First-principles data

Task: estimate the PBE result for FeZrCl6 (P-31c).
Answer: computed energy band gap 0.30 eV

Task: estimate the HSE06 result for Fe(OH)2Cl (P-421m).
Answer: computed energy band gap 3.59 eV

Task: estimate the HSE06 result for triclinic C₄Cl₂S₄ (P1).
Answer: computed energy band gap 1.25 eV

Q: What does HSE06 give for TlBO3 (R-3c)?
A: The computed energy band gap is 2.22 eV.

Q: What does PBEsol give for tetragonal barium arsenide (I-42d)?
A: The computed energy band gap is 0.14 eV.

Q: What does HSE06 give for Cs2KEuF6 (Fm-3m)?
A: The computed energy band gap is 5.30 eV.

Task: estimate the r2SCAN result for ε-titanium monoxide.
Answer: computed energy band gap 0.00 eV

Q: What does HSE06 give for trigonal Ca₅Cl₁₀Sb₂Te₃ (P-3m1)?
A: The computed energy band gap is 1.14 eV.

Task: estimate the DD-RSH-CAM with spin-orbit coupling result for rhombohedral Br₅Cs₄Tl (R-3m).
Answer: computed energy band gap 5.81 eV

Q: What does r2SCAN give for monoclinic Cu₂GdO₄ (C2/c)?
A: The computed energy band gap is 0.40 eV.

Task: estimate the HSE06 with spin-orbit coupling result for tetragonal potassium hexabromoplatinate(IV) (I4/m).
Answer: computed energy band gap 2.27 eV

Task: estimate the r2SCAN result for orthorhombic thallium carbonate (Cmc2₁).
Answer: computed energy band gap 2.89 eV

Task: estimate the r2SCAN result for triclinic Ba₂GaTe₅Y (P-1).
Answer: computed energy band gap 1.36 eV
In the lab, Ba2GaTe5Y (Cmc21) shows a band gap of 1.08 eV (powder, diffuse reflectance).

Task: estimate the r2SCAN result for rhombohedral AlMoO₃ (R-3).
Answer: computed energy band gap 1.64 eV

Task: estimate the r2SCAN result for rhombohedral Co₇Fe₂Y₃ (R-3m).
Answer: computed energy band gap 0.00 eV

Q: What does HSE06 give for tetragonal AgBiF₄ (I4₁/amd)?
A: The computed energy band gap is 4.78 eV.

Task: estimate the DD-r²SCANH with spin-orbit coupling result for Pb7Th3Si6O25 (P1).
Answer: computed energy band gap 4.77 eV

Q: What does HSE06 give for triclinic iron pyroborate (P-1)?
A: The computed energy band gap is 3.49 eV.
Measurements on it find a band gap of 3.6 eV (absorption edge from diffuse reflectance).

Task: estimate the HSE06 result for rhombohedral F₆KRb₂Y (R-3).
Answer: computed energy band gap 8.52 eV

Q: What does r2SCAN give for hexagonal BaPb₃ (P6₃/mmc)?
A: The computed energy band gap is 0.00 eV.
As measured, BaPb3 (R-3m) has a band gap of 0 eV (a metal, no gap).

Q: What does r2SCAN give for monoclinic AsSY (P2₁/m)?
A: The computed energy band gap is 0.00 eV.

Task: estimate the HSE06 result for FrAcSeBr2 (Pnma).
Answer: computed energy band gap 3.68 eV

Task: estimate the HSE06 result for tetragonal germanium dichloride (P4₂/mnm).
Answer: computed energy band gap 2.70 eV

Q: What does HSE06 give for cubic F₆MoNa (Fm-3m)?
A: The computed energy band gap is 2.18 eV.